First-principles data

trigonal Mn2CaO8 (P-3m1, trigonal) by PET-OMat-S+D3(BJ) (machine-learned potential) -> atomic volume 14.9 Å³ per atom
orthorhombic RuMo3CN (Imm2, orthorhombic), +1% [100] uniaxial strain, lateral dimensions fixed by r2SCAN -> average distance from each atom to its closest neighbor 2.100 Å, minimum first-shell distance around Ru 2.118 Å, maximum distance from Ru to its first-shell neighbors 2.154 Å
L12 PtNi3 (Pm-3m), +3% uniaxial strain along [110] by PBEsol -> mass density 13.07 g/cm3, average distance from each atom to its closest neighbor 2.542 Å, minimum first-shell distance around Ni 2.542 Å, maximum distance from Ni to its first-shell neighbors 2.621 Å, strain averaged over the two transverse directions -0.908 %
trigonal Zn6S4SeTe (P3m1, trigonal) by PBEsol (remark: doubtful: the gap is so narrow that the bands may be inverted) -> me* 0.13 m_e
rhombohedral MoNbSe4 (R3m, rhombohedral), at 2 GPa by r2SCAN+D3(BJ) -> near-Fermi-level density of states (DOS, window half-width ≈ 0.4 eV) 0.373 states/eV per atom
triclinic C8H6O4 (P-1, triclinic), at 4 GPa by r2SCAN+D3(BJ) -> atomic volume 7.9 Å³ per atom; vs observed: C8H6O4 (P-1) at ambient pressure: volume = 9.85 Å³/atom (298 K, diffraction)
hexagonal MoV2Te6 (P-6m2, hexagonal) by r2SCAN+rVV10 -> highest spin moment of any atom 1.224 μ_B
orthorhombic Mo11W (Immm, orthorhombic) by MACE-MPA-0 (machine-learned potential) -> E_f 0.00 eV atom⁻¹
triclinic C9H5N (P-1, triclinic) by AK13 -> calculated band-gap energy 3.18 eV
rhombohedral Ga2Cr5C3 (R-3m, rhombohedral), at 4 GPa by r2SCAN -> volumetric change -1.770 %
hexagonal Ga3PdCa3Ge2 (P-62m, hexagonal), (0001) plane strained biaxially by +1% by LDA -> near-Fermi-level density of states (DOS, window half-width ≈ 0.2 eV) 0.325 states/eV per atom
tetragonal InYOSe2 (P4/nmm, tetragonal) by optB88-vdW -> E_f -1.96 eV atom⁻¹
tetragonal Co8Ru4W2NbTa (I4mm, tetragonal) by OFR2 (remark: doubtful: it includes the strain energy of another functional's geometry) -> E_f -0.09 eV atom⁻¹
monoclinic C12H14N2O2Se4 (P21/c, monoclinic) by r2SCAN+D3(BJ) -> hole effective mass (harmonic mean over directions) 4.823 m_e
BaLi4P2 (R-3m) by LDA -> hole effective mass (harmonic mean over directions) 0.446 m_e
cubic Si3As4 (P-43m, cubic) by PET-OMat-S (machine-learned potential) -> compression modulus 55 GPa
V3FeCo4 (I4/mmm), at 7.5 GPa by PBEsol (remark: doubtful) -> electron spin polarization in an energy window around EF -3.71 %
NbSiC2 (R3m), on the lattice of TiSiC2 by rSCAN -> calculated band-gap energy 0.00 eV
orthorhombic NiCu4Ru (Amm2, orthorhombic) by SevenNet-l3i5 (machine-learned potential) -> lowest zone-centre optic mode frequency (negative when imaginary) 65.97 cm⁻¹
W2Zr2Se3Te5 (P3m1), on the lattice of W2Mo2Se3Te5 by optB88-vdW -> near-Fermi-level density of states (DOS, window half-width ≈ 0.4 eV) 0.517 states/eV per atom
trigonal BiSn2Pd6Ni3 (P3m1, trigonal) by HSE03 -> near-Fermi-level density of states (DOS, window half-width ≈ 0.4 eV) 0.438 states/eV per atom
ZrB12 (Fm-3m), +2.4% biaxial strain in the (111) plane by HSE06 -> atomic volume 8.0 Å³ per atom; vs observed: unstrained ZrB12 (Fm-3m): volume = 7.81 Å³/atom (140 K, diffraction)
Zn2CrS4 (Aem2) by r2SCAN+rVV10 (remark: doubtful: it includes the strain energy of another functional's geometry) -> E_f -0.58 eV atom⁻¹
TiMo2Si3C6 (P3m1) by OFR2 -> calculated band-gap energy 0.00 eV